## vacancy-ordered double perovskite Rb<sub>2</sub>SnBr<sub>6</sub>
PBE results
average electronic part of the relative permittivity: 3.266
direction-averaged n(0): 1.807
Δn (n<sub>e</sub> − n<sub>o</sub>): 0.000

## AlPO<sub>4</sub> (I-4), -2% biaxial strain in the (001) plane
r2SCAN+D4 results
average electronic part of the relative permittivity: 2.127
direction-averaged n(0): 1.458
Δn (n<sub>e</sub> − n<sub>o</sub>): 0.008
measured: unstrained AlPO4 (P3221): electronic permittivity 2.32 (in the basal plane, optical value quoted from Weber's handbook); unstrained AlPO4 (berlinite, P3121): refractive index 1.524 (at 589 nm)

## Cs<sub>2</sub>O (R-3m), +1.5% uniaxial strain along [1-100]
PBE results
remark: doubtful
average electronic part of the relative permittivity: 4.582
direction-averaged n(0): 2.141

## layered LiCoO2 (R-3m), +3% biaxial strain in the (0001) plane, other dimensions held
PBE results
remark: doubtful
average electronic part of the relative permittivity: 8.992
direction-averaged n(0): 2.999

## CaHgOS (P6<sub>3</sub>mc)
PBEsol results
remark: doubtful
average electronic part of the relative permittivity: 6.673
direction-averaged n(0): 2.583

## MgZn2O3 (P3m1)
PBEsol results
remark: doubtful
average electronic part of the relative permittivity: 4.292
direction-averaged n(0): 2.072

## RbH (Fm-3m), on the lattice of KH
PBEsol results
average electronic part of the relative permittivity: 3.193

## rutile SnO<sub>2</sub> (P4<sub>2</sub>/mnm)
PBE results
remark: doubtful
average electronic part of the relative permittivity: 4.825
direction-averaged n(0): 2.197
measured: electronic permittivity 4.1 (approximate value), refractive index 2.04

## CdMgSTe (R3m)
PBE results
remark: doubtful
average electronic part of the relative permittivity: 6.313
direction-averaged n(0): 2.513

## rock-salt LiI, at 1 GPa
PBE results
average electronic part of the relative permittivity: 4.253
direction-averaged n(0): 2.062
Δn (n<sub>e</sub> − n<sub>o</sub>): 0.000
measured: LiI (Fm-3m) at ambient pressure: electronic permittivity 3.8 (tabulated), refractive index 1.95 (activated scintillator)

## Cs<sub>3</sub>Cl<sub>2</sub>Br (P-3m1)
PBEsol results
average electronic part of the relative permittivity: 2.846
direction-averaged n(0): 1.687
Δn (n<sub>e</sub> − n<sub>o</sub>): -0.003

## Sn2S3Se (P3m1), at 2 GPa
PBE+D3(BJ) results
remark: doubtful
average electronic part of the relative permittivity: 10.25

## tetragonal ZrOS (P4/nmm), -1.5% biaxial strain in the (001) plane
PBE results
remark: doubtful
average electronic part of the relative permittivity: 10.33
direction-averaged n(0): 3.214

## rock-salt RbCl
RPBE results
average electronic part of the relative permittivity: 2.143
direction-averaged n(0): 1.464
Δn (n<sub>e</sub> − n<sub>o</sub>): 0.000
measured: electronic permittivity 2.19, refractive index 1.465 (at 10000 nm)

## Y2ScInN4 (P2/m), -2.4% biaxial strain in the (001) plane
PBEsol results
remark: doubtful
average electronic part of the relative permittivity: 10.40
direction-averaged n(0): 3.225

## TiSi<sub>2</sub>O<sub>6</sub> (C2)
PBE results
average electronic part of the relative permittivity: 2.867
direction-averaged n(0): 1.693

## MgCdZn<sub>2</sub>Se<sub>4</sub> (Cm)
PBEsol results
remark: doubtful
average electronic part of the relative permittivity: 6.672
direction-averaged n(0): 2.583

## HgAs<sub>2</sub>O<sub>6</sub> (P-31m), +2.25% biaxial strain in the (0001) plane, other dimensions held
PBEsol results
remark: doubtful
average electronic part of the relative permittivity: 5.461
direction-averaged n(0): 2.337

## 2H-SiC, +2% biaxial strain in the (0001) plane
PBE+D3(BJ) results
average electronic part of the relative permittivity: 7.170
measured: unstrained SiC (P63mc): electronic permittivity 6.51 (in the basal plane, long-wavelength limit of Cauchy fit to measured indices)

## In6P5As (P3m1)
r2SCAN results
remark: doubtful
average electronic part of the relative permittivity: 10.04

## CdZnS2 (P63mc), -1% biaxial strain in the (10-10) plane
PBEsol results
remark: doubtful
average electronic part of the relative permittivity: 6.219
direction-averaged n(0): 2.494

## In<sub>3</sub>Br<sub>2</sub>I (P-6m2)
PBEsol results
remark: doubtful
average electronic part of the relative permittivity: 7.177
direction-averaged n(0): 2.679

## antiperovskite K<sub>3</sub>OCl
PBEsol+D3(BJ) results
remark: doubtful
average electronic part of the relative permittivity: 2.812
direction-averaged n(0): 1.677

## Ba<sub>2</sub>AlTaO<sub>6</sub> (P4/mmm)
LDA results
remark: doubtful
average electronic part of the relative permittivity: 4.989